praseodymium iridium silicide (PrIrSi) in P4/nmm; r2SCAN meta-GGA; volume: 21 Å³/atom
LiV2O4 in Fd-3m; r2SCAN meta-GGA; volume: 10 Å³/atom; vs experiment: volume = 10.00 Å³/atom (295 K, diffraction)
Ti2RbO4F in Pna2_1; HSE06 hybrid DFT; volume: 16 Å³/atom
scandium hafnium nitride (Sc6Hf2N7) in P-1; r2SCAN meta-GGA; volume: 12 Å³/atom
PdBa2GeSi2 in Pmm2; optB88-vdW; volume: 26 Å³/atom
ordered YMg0.5Cd1.5AsSe2 in Pm; r2SCAN+rVV10; volume: 27 Å³/atom
Cs2Au intermetallic in R3m; r2SCAN+rVV10; volume: 64 Å³/atom
molybdenum nickel boride (Mo3Ni20B6) in Imm2; r2SCAN meta-GGA; volume: 10 Å³/atom
alpha-bismuth oxide in P2_1/c; HSE06 hybrid DFT; volume: 17 Å³/atom; vs experiment: volume = 16.47 Å³/atom (diffraction)
WC-type niobium nitride; r2SCAN meta-GGA; volume: 11 Å³/atom; vs experiment: volume = 10.44 Å³/atom (diffraction)
potassium copper silicide (KCu5Si3) in Cmcm; r2SCAN meta-GGA; volume: 16 Å³/atom
nickel copper carbide (Ni3CuC) in Pm-3m; r2SCAN meta-GGA; volume: 10 Å³/atom